Calculated properties

Within PBEsol, α-tin monosulfide ((010) in-plane biaxial strain of +1.2%) (remark: doubtful: it relaxed to a cell whose proportions differ from the given one's by over 8%; without LO-TO splitting) is found to have an ω_max(Γ) of 272 cm⁻¹.
Within Stillinger-Weber (force field), cubic zinc sulfide (ε_biax = +1.6% in the (110) plane, all other strains zero) (remark: without LO-TO splitting) is found to have an ω_max(Γ) of 461 cm⁻¹. Experiment gives unstrained ZnS (F-43m) a highest zone-centre phonon of 277 cm⁻¹ (Raman scattering at room temperature).